{"formula": "CaRuO4", "sg": "I41/amd", "xc": "OFR2", "average volume per atom [Å³/atom]": 15}
{"formula": "yttrium orthoaluminate", "sg": "Pnma", "case": "+3% biaxial strain in the (100) plane, other dimensions held", "xc": "HSE", "calculated energy gap [eV]": 7.1}
{"formula": "Ba3SrGe2O6", "sg": "P-3m1", "case": "on the lattice of Ba3SrSn2O6", "xc": "DD-RSH-CAM+SOC", "calculated energy gap [eV]": 3.9}
{"formula": "Li2Ta2SeTe3", "sg": "P3m1", "case": "at 1 GPa", "xc": "HSE", "unit-cell edge length a [Å]": 3.644, "lattice parameter c [Å]": 14.44, "density [g cm⁻³]": 8.376, "average nearest-neighbor distance ⟨dNN⟩ [Å]": 2.726, "shortest Ta nearest-neighbour distance [Å]": 2.637, "longest Ta bond length in the first coordination shell [Å]": 2.771}
{"formula": "MoRu2Ni", "sg": "P4/mmm", "case": "on the lattice of NbRu2Ni", "xc": "HSE", "density of states N(E) averaged over approximately EF ± 0.2 eV [states/eV per atom]": 0.396, "maximum spin magnetic moment on a single atom [Bohr magnetons]": 0.000}
{"formula": "Fe2Co5Ni5", "sg": "C2/m", "case": "+1% biaxial strain in the (010) plane", "xc": "BEEF-vdW", "total magnetic moment per atom [μB per atom]": 1.4}
{"formula": "SbGaSe2Te", "sg": "Cm", "xc": "HSE06+D3(BJ)", "calculated energy gap [eV]": 0.4}
{"formula": "CsRb3P2F10", "sg": "Pmm2", "xc": "GGA-PBEsol", "Debye temperature (elastic) [K]": 181.5}
{"formula": "CGeSi", "sg": "P-3m1", "xc": "rMS-RPBEl", "remark": "doubtful: it includes the strain energy of another functional's geometry", "formation energy from the elements [eV per atom]": 1.2}
{"formula": "In4BP5", "sg": "R3m", "xc": "HSE12", "remark": "doubtful", "calculated Eg (direct) [eV]": 0.593}
{"formula": "Ge2MnTe4", "sg": "R-3m", "xc": "mBEEF", "calculated energy gap [eV]": 0.0}
{"formula": "Ir8Pt", "sg": "I4/mmm", "xc": "HSE", "density of states N(E) averaged over approximately EF ± 0.2 eV [states/eV per atom]": 0.783}
{"formula": "Rh4LiGaGe2", "sg": "P4/mmm", "xc": "PET-OMat-S (machine-learned potential)", "average volume per atom [Å³/atom]": 14}
{"formula": "Rh3Au", "sg": "Cmmm", "xc": "r2SCAN-L", "average volume per atom [Å³/atom]": 15}
{"formula": "FePtNi14", "sg": "Amm2", "xc": "PET-OMat-S (machine-learned potential)", "formation energy from the elements [eV per atom]": 0.0}
{"formula": "Cd2WVN4", "sg": "P-6m2", "case": "on the lattice of Cd2WMoN4", "xc": "GGA-PBEsol", "total magnetic moment per atom [μB per atom]": 0.1}
{"formula": "copper germanate", "sg": "P21/c", "case": "-1.5% biaxial strain in the (001) plane", "xc": "r²SCAN", "average volume per atom [Å³/atom]": 10, "experiment": "unstrained CuGeO3 (Pmma): volume = 11.95 Å³/atom (diffraction)"}
{"formula": "Hf2Ru2SiGe3", "sg": "Amm2", "case": "on the lattice of Hf2Ni2SiGe3", "xc": "DFT-LDA", "density of states N(E) averaged over approximately EF ± 0.2 eV [states/eV per atom]": 0.512}
{"formula": "NbTiMoS6", "sg": "P3m1", "xc": "optB86b-vdW", "remark": "doubtful: the average over energy may be far from the value at the Fermi level itself, and can even change the other way", "density of states N(E) averaged over approximately EF ± 0.2 eV [states/eV per atom]": 0.473}
{"formula": "SrMg5Pb2O", "sg": "Cm", "xc": "rMS-RPBEl", "formation energy from the elements [eV per atom]": -0.6}
{"formula": "L10 CoNi", "case": "started as P4/mmm", "xc": "r2SCAN+SOC", "density of states N(E) averaged over approximately EF ± 0.2 eV [states/eV per atom]": 0.729, "maximum spin magnetic moment on a single atom [Bohr magnetons]": 1.926, "maximum on-site orbital magnetic moment (absolute value) [Bohr magnetons]": 0.072, "experiment": "CoNi (Fm-3m): ordered moment = 1.8 μB (for Co, neutron diffraction)"}
{"formula": "FeIrPdGa", "sg": "F-43m", "xc": "r2SCAN+rVV10", "formation energy from the elements [eV per atom]": -0.3}
{"formula": "Y2AgZn4Ga3", "sg": "P-4m2", "xc": "PET-OMat-S (machine-learned potential)", "modulus of rigidity (Hill average) [GPa]": 31.08, "polycrystalline Young's modulus (Hill) [GPa]": 81.84, "c11 [GPa]": 106.5, "c12 [GPa]": 48.75, "c13 [GPa]": 64.04, "c33 [GPa]": 105.5}
{"formula": "CoRh2Se4", "sg": "C2/m", "case": "+3.6% shear strain between [001] and [010]", "xc": "BEEF-vdW", "calculated energy gap [eV]": 0.0}
{"formula": "VRu3", "sg": "Pm-3m", "xc": "MACE-MPA-0 (machine-learned potential)", "remark": "without LO-TO splitting", "maximum zone-center phonon frequency (no LO-TO splitting) [1/cm]": 146}
{"formula": "AgCu", "sg": "R-3m", "xc": "MACE-MPA-0 (machine-learned potential)", "remark": "without LO-TO splitting", "maximum zone-center phonon frequency (no LO-TO splitting) [1/cm]": 191}
{"formula": "Cr2InTaO6", "sg": "R3", "xc": "HISS", "remark": "doubtful: this method may have relaxed the cell to another structure than the given one", "calculated energy gap [eV]": 1.5}
{"formula": "KNCO", "sg": "R3m", "xc": "r²SCAN", "average volume per atom [Å³/atom]": 20}
{"formula": "MoTi3S4Se4", "sg": "P3m1", "xc": "r2SCAN+rVV10", "density of states N(E) averaged over approximately EF ± 0.4 eV [states/eV per atom]": 0.361}
{"formula": "Ni2Ag3Cu2", "sg": "C2/m", "xc": "MACE-MPA-0 (machine-learned potential)", "average volume per atom [Å³/atom]": 14}
{"formula": "La2Pt3Ag3", "sg": "Amm2", "case": "+1.2% biaxial strain in the (001) plane", "xc": "r²SCAN", "unit-cell edge length a [Å]": 4.648, "lattice parameter b [Å]": 5.915, "lattice parameter c [Å]": 12.52, "density [g cm⁻³]": 11.45, "average nearest-neighbor distance ⟨dNN⟩ [Å]": 2.887, "shortest Ag nearest-neighbour distance [Å]": 2.833}
{"formula": "Co2PtNi", "sg": "Pmma", "xc": "GGA-PBEsol", "total magnetic moment per atom [μB per atom]": 1.1}